double perovskite Sr2CaWO6 (P21/c): calculated and measured properties

Volume. Experiment gives 13.84 Å³/atom (293 K, diffraction). Calculations give 13.97 Å³/atom with optB88-vdW, 13.83 Å³/atom with PBE0, 13.77 Å³/atom with r2SCAN+D4, 13.77 Å³/atom with AM05, 13.89 Å³/atom with rev-vdW-DF2, 14.36 Å³/atom with BEEF-vdW, 14.19 Å³/atom with GGA-PBE, 14.66 Å³/atom with RPBE, 14.22 Å³/atom with PBE+U, 13.84 Å³/atom with HSE, 14.12 Å³/atom with LAK, 13.67 Å³/atom with GGA-PBEsol, 13.86 Å³/atom with r²SCAN and 13.22 Å³/atom with LDA.

Band gap. Experiment gives 3.51 eV (double perovskite, powder, optical gap quoted from earlier work) and 3.6 eV (optical gap, at room temperature, from the onset of optical absorption). Calculations give 4.67 eV with HSE, 4.61 eV with HSE06 with spin-orbit coupling, on the r2SCAN structure, 4.39 eV with mBJ, on the r2SCAN structure, 5.33 eV with an optimally tuned hybrid with spin-orbit coupling, on the r2SCAN structure, 5.05 eV with G0W0@PBE, on the r2SCAN structure, 3.12 eV with GGA-PBEsol, 3.15 eV with revPBE, 5.65 eV with DD-r2SCANH with spin-orbit coupling, 3.59 eV with r²SCAN, 5.46 eV with PBE0, 4.34 eV with PBEsol with ACBN0's U's, on the r2SCAN structure, 3.16 eV with LDA, 3.33 eV with PBE+U and 4.46 eV with r2SCANh.

Highest zone-center phonon (calculated without LO-TO splitting). Experiment gives 818 cm⁻¹ (powder, Raman). Calculations give 816 cm⁻¹ with r²SCAN and 832 cm⁻¹ with HSE.